Simulation summary

Q: What does DD-r²SCANH with spin-orbit coupling give for silver molybdate (Ag2MoO4) (P-1, #2)?
A: The calculated band gap Eg is 3.05 eV.
As measured, Ag2MoO4 (Fd-3m) has an optical gap of 3.38 eV (the highest of five samples, the lowest being 3.30 eV, at an unstated temperature, by diffuse reflectance, on a powder).

Task: estimate the r²SCAN+rVV10 result for SrCuSF (P4/nmm).
Answer: density 5.09 g/cm³, energy relative to the most stable decomposition products -26 meV/atom and atomization energy per atom 4.85 eV atom⁻¹

Q: What does r²SCAN give for Mo3Ta2 (I4/mmm, #139)?
A: The formation energy is -0.20 eV atom⁻¹.

Q: What does rev-vdW-DF2 give for 3R-MoSe2 (R3m)?
A: The net magnetic moment μ is 0.00 Bohr magnetons per atom.

Task: estimate the r²SCAN result for MoTa31Li32O64 (Cm, #8) (remark: the magnetic order is undecided).
Answer: max. atomic moment 0.57 μB and magnetisation μ0M 0.01 T

Task: estimate the r²SCAN result for the (110) MoSi surface (P4/nmm, #129).
Answer: WF 4.50 eV

Q: What does r²SCAN give for In15PtIr32B32 (C2/m, #12)?
A: The formation energy is -0.25 eV atom⁻¹.

Q: What does r²SCAN give for Bi2Y4O (I4/mmm, #139)?
A: The V/N is 25.5 Å3/atom.